Calculated properties

compound, symmetry, case, functional, mean atomic volume [Å³/atom], experiment
BiNbO4, "Cmmm, #65", -, PBEsol, 14.0, BiNbO4 (P-1): volume 13.55 Å³/atom (diffraction)
LiCr3O8, "Pnnm, #58", "AFM, alternating (001) planes", PBEsol, 11.5, -
PtSi, P4/nmm, -, optB88-vdW, 15.2, PtSi (Pnma): volume 14.79 Å³/atom (diffraction)
Ru2NS, Pmm2, -, LDA, 11.8, -
B2 MgTl, Pm-3m, -, AM05, 23.8, volume 23.88 Å³/atom (diffraction)
wurtzite GaN, P63mc, -, PBEsol, 11.5, volume 11.52 Å³/atom (diffraction)
InAuO, "Cmme, #67", -, PBEsol, 19.7, -
Zn5S3Te2, R3m, -2% uniaxial strain along [11-20], PET-MAD-S 1.6 (machine-learned potential), 22.8, -
Ga4NSb3, "Amm2, #38", -, PET-OMAD-S (machine-learned potential), 23.5, -
Si2GeO6, "C222, #21", -2.4% (001) biaxial strain, rigid-ion Morse (force field), 14.6, -
TiVO4, P21/c, -, LDA, 9.8, -
In5PAs4, "I-4m2, #119", +3% strain applied along the [110] axis, GFN1-xTB (tight binding), 27.9, -
CuZnS2, P-4m2, -, r2SCAN, 18.4, -
Li6BSi2, P-62m, -, PBE, 13.2, -
BaSrHf2O6, "Fm-3m, #225", -3.6% (001) biaxial strain, MACE-MPA-0+D3(BJ) (machine-learned potential), 13.6, -
CuSbF4, "R-3m, #166", -, SevenNet-0 (machine-learned potential), 13.8, -
TiTaW2Mo4, "P4/mmm, #123", +0.75% (001) biaxial strain, PBEsol, 15.8, -
Al4HfTaC5, R3m, -, MACE-MPA-0 (machine-learned potential), 11.6, -
HfTiOs2As2, Amm2, -0.5% biaxial strain in the (100) plane, LDA, 15.2, -
Cd4SSeTe2, R3m, +4.5% biaxial strain in the (0001) plane, PET-OMat-S+D3(BJ) (machine-learned potential), 32.2, -
InLi3O2, "Cmce, #64", -, PBEsol, 12.9, -
La2AsN, "P4/mmm, #123", -, r2SCAN, 24.7, -
rhombohedral Sb2Se3, "R-3m, #166", -, LDA, 25.3, Sb2Se3 (Pnma): volume 27.09 Å³/atom (diffraction)
Ca2PbSnO6, "C2/m, #12", -, MACE-MPA-0 (machine-learned potential), 13.8, -
Sn3GeTe8, P2/m, -, rev-vdW-DF2, 30.4, -
Si3C, "P3m1, #156", -, PET-OMat-S (machine-learned potential), 14.8, -
V4CN3, "P3m1, #156", under an applied pressure of 4.5 GPa, SevenNet-l3i5 (machine-learned potential), 10.8, -
CdZnSeTe, "R3m, #160", -, r2SCAN, 28.7, -
TaVSe5, "Pm, #6", under an applied pressure of 1 GPa, PET-OMAD-S+D3(BJ) (machine-learned potential), 23.5, -
HgZnS2, "P3m1, #156", -2% (0001) biaxial strain, PET-OMat-S (machine-learned potential), 22.8, -
Cs2InSbBr6, "Fm-3m, #225", -1% (111) biaxial strain, PBE, 41.2, -
MnFePtNi5, "P4/mmm, #123", -3% (100) biaxial strain, PET-OMat-S (machine-learned potential), 11.4, -